DFT results

Crystal	Symmetry	Case	Functional	Remark	Result	lab value
B11 TiAu	P4/nmm	-2% biaxial strain in the (001) plane	BEEF-vdW	-	calculated band gap 0.00 eV	-
Hf<sub>3</sub>PdNi<sub>2</sub>	P4/mmm	-	DFT-r2SCAN	-	density of states within about 0.2 eV of the Fermi level 0.864 states/eV per atom; shear modulus (Hill average) 36.23 GPa; Young's modulus (Hill average) 101.1 GPa; elastic constant C11 197.2 GPa; elastic constant C12 136.5 GPa; elastic constant C13 143.9 GPa	-
ordered RbKAgAs<sub>0.5</sub>P<sub>0.5</sub>	P1	P1 order with 67% unlike pairs	DFT-r2SCAN	-	volume 30.5 Å³/atom	-
Ni<sub>2</sub>Cu<sub>7</sub>Sn<sub>3</sub>	P3m1	at 10 GPa	DFT-PBEsol	-	density of states within about 0.4 eV of the Fermi level 0.299 states/eV per atom	-
TiVO<sub>4</sub>	Pmc2<sub>1</sub>	+0.75% biaxial strain in the (001) plane	BLYP	-	calculated band gap 0.00 eV	-
GdCoAl<sub>2</sub>	Cmmm	-	MACE-MPA-0 (machine-learned potential)	-	shear modulus (Hill average) 37.85 GPa; Young's modulus (Hill average) 99.15 GPa; Poisson's ratio (Hill average) 0.310; longitudinal speed of sound in a polycrystal 4.759 km/s; transverse speed of sound in a polycrystal 2.498 km/s; elastic Debye temperature 314.5 K	-
IrNi3Cu2	P-3m1	-	DFT-PBEsol	-	calculated band gap 0.00 eV	-
RbErS<sub>2</sub>	P6<sub>3</sub>/mmc	-	HISS	-	net moment 0.75 μB/atom	-
Mn<sub>4</sub>CdGaC<sub>2</sub>	P-6m2	-	BEEF-vdW	-	density of states within about 0.2 eV of the Fermi level 0.557 states/eV per atom; spin polarisation near the Fermi level -18.47 %; largest spin moment on one atom 2.331 μB	-
Hf<sub>3</sub>PtS<sub>2</sub>Se<sub>6</sub>	P2/m	-0.5% uniaxial strain along [010]	HSE06+D3	-	calculated smallest direct gap 0.905 eV; energy relative to the unstrained cell 0.278 meV/atom; uniaxial stress, positive in tension -0.680 GPa	-
CsRbNiC<sub>2</sub>	P-6m2	-	DFT-HSE06	-	calculated smallest direct gap 1.548 eV	-
Fe<sub>6</sub>In<sub>2</sub>SnSb	P-6m2	-	GAM	-	energy of formation 0.29 eV/atom	-
Sc<sub>2</sub>TaC<sub>2</sub>	C2/c	-	DFT-r2SCAN	-	volume 14.6 Å³/atom	-
Ni<sub>3</sub>Fe	Pmmn	-1% biaxial strain in the (001) plane	DFT-r2SCAN	-	density of states within about 0.2 eV of the Fermi level 0.660 states/eV per atom; spin polarisation near the Fermi level -62.12 %; largest spin moment on one atom 3.057 μB	unstrained Ni3Fe (Pm-3m): ordered moment 2.97 μB (for Fe, neutron diffraction)
Ce<sub>2</sub>AgAuSi<sub>2</sub>	P3m1	-	mBEEF	doubtful: the run may have ended in a false, metastable or unconverged electronic or spin state	net moment 0.35 μB/atom	-
Ca<sub>2</sub>PH	P4/nmm	-	DFT-HSE06	-	elastic constant C33 156.3 GPa; elastic constant C44 32.10 GPa; Poisson's ratio (Hill average) 0.215; longitudinal speed of sound in a polycrystal 6.554 km/s; transverse speed of sound in a polycrystal 3.949 km/s; elastic Debye temperature 487.2 K	-
AgAuPbO<sub>2</sub>	C2/c	-	MACE-MPA-0 (machine-learned potential)	-	shear modulus (Hill average) 12.98 GPa; Young's modulus (Hill average) 35.18 GPa; Poisson's ratio (Hill average) 0.355; longitudinal speed of sound in a polycrystal 2.438 km/s; transverse speed of sound in a polycrystal 1.155 km/s; elastic Debye temperature 146.1 K	-
Li3AcAs2	P-3m1	-	DFT-HSE06	-	volume 20.3 Å³/atom	-
Ca2BO3F	R-3c	-	DFT-HSE06	-	calculated smallest direct gap 5.098 eV; shear modulus (Hill average) 9.19 GPa; Young's modulus (Hill average) 26.14 GPa; elastic constant C11 83.37 GPa; elastic constant C12 42.06 GPa; elastic constant C13 43.54 GPa	-
Ag<sub>2</sub>HgBr<sub>2</sub>I<sub>2</sub>	P1	-	r²SCAN+SOC	-	energy of formation -0.53 eV/atom	-
Ba2InGaO5	Cm	+1% biaxial strain in the (001) plane	DFT-r2SCAN	-	longest distance from Ga to its first shell of neighbours 2.152 Å; strain normal to the (001) plane -1.186 %	-
CdZnSi2O6	P3m1	-	DFT (LDA)	-	calculated band gap 0.33 eV	-
B2 NiHf	Pm-3m	-	WC	-	density of states within about 0.2 eV of the Fermi level 0.890 states/eV per atom; mean Fermi velocity 4.870 10⁵ m/s	-
Mn<sub>2</sub>ZnGa	I4/mmm	-	DFT-PBEsol	-	density of states within about 0.4 eV of the Fermi level 0.859 states/eV per atom; shear modulus (Hill average) 41.73 GPa; Young's modulus (Hill average) 113.6 GPa; highest zone-centre vibration of the computed cell 282.9 cm⁻¹; largest spin moment on one atom 2.250 μB; Poisson's ratio (Hill average) 0.361	-